First-principles data

According to r2SCAN, Mg2Hg2Se3Te (P3m1) (+2% biaxial strain in the (0001) plane, other dimensions held) has a calculated energy gap of 0.34 eV.
At the HSE06 level, gamma-TiAl (P4/mmm, no. 123) shows a near-Fermi-level density of states (DOS, window half-width ≈ 0.2 eV) of 0.495 states/eV per atom and an average Fermi velocity of 6.417 10⁵ m/s.
According to r2SCAN, CdHgS2 (C2) (+2.4% biaxial strain in the (010) plane, other dimensions held) (remark: doubtful) has an average high-frequency dielectric constant of 7.325 and a direction-averaged n(0) of 2.707.
According to PBEsol, hR24-WB$_3$ has a lowest zone-centre optic mode frequency (negative when imaginary) of 190.5 cm^-1.
According to r2SCAN, MgHgS$_2$ (P$\bar{4}$m2, no. 115) (-1% strain applied along the [100] axis) has a lowest zone-centre optic mode frequency (negative when imaginary) of 50.40 cm^-1.
At the LDA level, TiRhPdCu (Pmmm, no. 47) shows a near-Fermi-level density of states (DOS, window half-width ≈ 0.2 eV) of 0.242 states/eV per atom and an average Fermi velocity of 3.455 10⁵ m/s.
At the HSE06+D3(BJ) level, BaBi2O4 (C2/m) shows a calculated energy gap of 3.67 eV.
At the SG4 level, CaZrO3 (R3c) shows a directionally averaged hole effective mass (harmonic mean) of 2.116 m₀.
Measurements on Mg3N2 (Ia-3) find a band gap of 2.8 eV. At the GLLB-SC level, Mg$_3$N$_2$ (R$\bar{3}$c, no. 167) shows a calculated energy gap of 3.08 eV.
At the r2SCAN+D3(BJ)-ATM level, KIrSe$_2$ (P$\bar{3}$m1, no. 164) shows a m$_e$* of 0.38 m₀.
According to r2SCAN+SOC, Cs$_4$PdPtH$_4$ (Cmmm, no. 65) has a formation energy per atom of -0.34 eV atom⁻¹.
At the r2SCAN level, BaPbBO$_3$Br (P3, no. 143) (remark: without LO-TO splitting) shows a maximum zone-center phonon frequency (no LO-TO splitting) of 1219 cm^-1.
According to PBEsol, V$_3$Pb (Cmcm, no. 63) has a near-Fermi-level density of states (DOS, window half-width ≈ 0.2 eV) of 1.022 states/eV per atom.
At the MVS level, ScNi5 (F-43m) (-0.8% biaxial strain in the (111) plane) shows a near-Fermi-level density of states (DOS, window half-width ≈ 0.2 eV) of 1.335 states/eV per atom.
At the r2SCAN level, NaInSeTe (I2$_1$2$_1$2$_1$, no. 24) shows a polycrystalline shear wave velocity of 1.299 km/s and a θ$_D$ from the mean sound velocity of 134.5 K.
According to HSE06, TiMoNi (I4mm, no. 107) has a near-Fermi-level density of states (DOS, window half-width ≈ 0.2 eV) of 0.626 states/eV per atom and an average Fermi velocity of 3.829 10⁵ m/s.